Sn<sub>3</sub>N<sub>4</sub> (#159)
functional: DFT-PBEsol
a-axis length: 9.106 angstrom
unit cell dimension c: 6.591 angstrom

2H-MoTe2 (P63/mmc)
functional: optB88-vdW
theoretical band gap: 0.76 eV
expt.: band gap = 0.86 eV (2H, 300 K, near-infrared transmission in diamond anvil cell)

Al<sub>3</sub>S<sub>4</sub> (#227), neutral aluminum monovacancy (4-fold site), 56-atom cell, Al-rich
functional: DFT (r2SCAN)
remark: doubtful: it includes the strain energy of another functional's geometry
E<sub>form</sub>: -3.15 eV

NbCr<sub>2</sub> (#194)
functional: DFT (r2SCAN)
mean atomic volume: 13.8 Å³/atom
expt.: NbCr2 (Fd-3m): volume = 14.13 Å³/atom (diffraction)

low quartz (SiO<sub>2</sub>), (0001) surface, 9.1 Å film
functional: rigid-ion Morse (force field)
E<sub>surf</sub>: 2.58 J/m2
expt.: SiO2 (quartz, P3121): mean surface energy = 0.78 J/m² (powder)

RuPd<sub>2</sub>NiGe<sub>2</sub> (#115), neutral antisite ruthenium on the nickel sublattice, 24-atom cell, from the pure elements
functional: SevenNet-0 (machine-learned potential)
E<sub>form</sub>: 0.53 eV

LaSO (Cmce), (110) surface, 10.7 Å film
functional: revTPSS
remark: doubtful: it includes the strain energy of another functional's geometry
E<sub>surf</sub>: 0.93 J/m2

Al<sub>2</sub>Cu (#10), (001) surface, 13.2 Å film
functional: DFT-PBEsol
density of states within about 0.2 eV of the Fermi energy: 0.358 states/eV per atom